Calculated properties

## GaB$_5$N$_3$Sb$_3$ (C2), at 3 GPa
PBE+D3(BJ) results
lattice constant a: 8.821 Å
lattice constant b: 5.038 Å
lattice constant c: 9.122 Å
density: 4.432 g/cm³
mean distance to the nearest neighbour: 1.691 Å
shortest distance from B to its first shell of neighbours: 1.379 Å

## Ca$_2$NH (P$\bar{3}$m1), -2% uniaxial strain along [0001]
PBEsol results
theoretical smallest direct gap: 1.754 eV

## RuCoPtSi$_6$ (Imm2), +0.75% biaxial strain in the (100) plane
PET-MAD-S 1.6 (machine-learned potential) results
remark: doubtful: it relaxed to a cell whose proportions differ from the given one's by over 8%
energy relative to the unstrained cell: 0.709 meV/atom
mean in-plane stress, positive in tension: 1.099 GPa

## Sb4S3Se3 (P21/m), +1% biaxial strain in the (001) plane, other dimensions held
PET-MAD-S 1.6+D3(BJ) (machine-learned potential) results
energy relative to the unstrained cell: 1.278 meV/atom
mean in-plane stress, positive in tension: 0.756 GPa

## Rb$_2$Se$_3$ (Cmc2$_1$), -1.5% uniaxial strain along [010]
PBEsol results
volume: 32.0 Å³/atom
measured: unstrained Rb2Se3 (Cmc21): volume = 34.02 Å³/atom (diffraction)

## Cu$_2$O (Pn$\bar{3}$m)
PBEsol results
remark: without LO-TO splitting
top optical phonon: 661 cm-1
measured: highest zone-centre phonon = 79 meV (Γ4- (Γ15-) mode)

## Mn$_3$Fe$_3$GaBi (P$\bar{6}$m2), -3% uniaxial strain along [0001]
AM05 results
net moment: 1.46 μB/atom

## AuGaSe$_2$ (P3m1)
LDA results
density of states within about 0.2 eV of the Fermi level: 0.279 states/eV per atom

## TaNBr (P-3m1), +3% biaxial strain in the (0001) plane
PBE+D3(BJ) results
density of states within about 0.4 eV of the Fermi level: 0.542 states/eV per atom
energy relative to the unstrained cell: 30.55 meV/atom
mean in-plane stress, positive in tension: 8.905 GPa

## Mo$_4$SSe$_6$Te (Pm)
HSE06@PBE results
theoretical band gap: 1.03 eV

## ZrHf$_2$S$_4$Se$_2$ (P3m1)
PBE+D3(BJ) results
mean electron mass: 0.51 m_e

## PbSnSb$_2$ (R3m), at 2 GPa
PBE+D3(BJ) results
change in volume: -6.762 %

## hexagonal Ni2In (P63/mmc), at 10 GPa
PBE results
remark: doubtful: the average over energy may be far from the value at the Fermi level itself, and can even change the other way
density of states within about 0.2 eV of the Fermi level: 0.615 states/eV per atom

## SiC (P6$_3$/mmc)
r2SCAN+D3(BJ) results
theoretical band gap: 1.19 eV
measured: SiC (hexagonal, P63mc): band gap = 3.26 eV

## Ga$_3$Al$_2$As$_2$Sb$_3$ (Imm2)
PBEsol results
theoretical smallest direct gap: 0.275 eV

## SrCa2F6 (I4/mmm), +2% biaxial strain in the (001) plane, other dimensions held
PET-MAD-S 1.6 (machine-learned potential) results
energy relative to the unstrained cell: 6.734 meV/atom
mean in-plane stress, positive in tension: 3.602 GPa

## CoSi (Pmmn)
PBEsol results
energy of formation: -0.53 eV/atom
measured: CoSi (FeSi type, P213): formation enthalpy = -24 kcal/mol

## Li$_2$TaVSe$_6$ (R3)
PBEsol results
density: 5.879 g/cm³
mean distance to the nearest neighbour: 2.427 Å
lattice constant a: 6.457 Å
lattice constant c: 16.89 Å
mean distance from the Se site to its first shell of neighbours: 2.545 Å

## LaYSc$_2$O$_6$ (P4/mmm)
HSEsol results
theoretical smallest direct gap: 3.979 eV

## Pd$_2$GeSi (P2$_1$)
r2SCAN+rVV10 results
density of states within about 0.2 eV of the Fermi level: 0.256 states/eV per atom

## β-Si$_3$N$_4$ (P6$_3$/m), +2.4% biaxial strain in the (0001) plane, other dimensions held
PBEsol results
remark: without LO-TO splitting
top optical phonon: 985 cm-1
measured: unstrained Si3N4 (P63/m): highest zone-centre phonon = 1047 cm⁻¹ (Raman)

## KNa$_2$Mn$_2$F$_7$ (I4/mmm)
PBE+U results
energy of formation: -2.95 eV/atom

## InGaScAlO$_6$ (Cm), -1.5% uniaxial strain along [010]
PBEsol results
longest distance from O to its first shell of neighbours: 2.144 Å
mean transverse strain: 0.342 %

## PtNiAlAs (Pmn21), -0.75% biaxial strain in the (001) plane
PBE results
lattice constant a: 3.675 Å
lattice constant b: 5.513 Å
lattice constant c: 5.975 Å
density: 9.758 g/cm³
mean distance to the nearest neighbour: 2.470 Å
shortest distance from As to its first shell of neighbours: 2.455 Å

## NiWO4 (P2/c), no spin
PBEsol results
lattice constant a: 4.481 Å
lattice constant b: 5.548 Å
lattice constant c: 4.901 Å
density: 8.356 g/cm³
mean distance to the nearest neighbour: 1.893 Å
measured: NiWO4 (P2/c): a = 4.6, b = 5.666, c = 4.912 Å (powder X-ray diffraction, on the paper's own axes)

## TiHf2CN2 (P-3m1)
PET-OMat-S (machine-learned potential) results
lowest optical phonon at the zone centre (negative if imaginary): 112.7 cm⁻¹

## Ga$_3$P$_2$As (P3m1), at 6 GPa
PBEsol results
volume: 19.6 Å³/atom

## Cd$_6$S$_5$Se (P$\bar{3}$m1)
LDA results
remark: doubtful
density of states within about 0.4 eV of the Fermi level: 0.117 states/eV per atom

## YMnCo (Imma), +1% biaxial strain in the (001) plane
PBEsol results
density of states within about 0.2 eV of the Fermi level: 1.019 states/eV per atom
spin polarisation near the Fermi level: -6.46 %
largest spin moment on one atom: 2.221 μB
energy relative to the unstrained cell: 1.301 meV/atom
mean in-plane stress, positive in tension: 1.416 GPa

## MgZn2S3 (P3m1)
PET-OMAD-S+D3(BJ) (machine-learned potential) results
volume: 19.7 Å³/atom

## HfZrTaNb$_2$N$_5$ (Imm2), +2.4% shear strain between [001] and [100]
vdW-DF-C09 results
density of states within about 0.2 eV of the Fermi level: 0.370 states/eV per atom

## Ag$_2$PbSnTe$_4$ (I$\bar{4}$)
PBE results
volume: 38.5 Å³/atom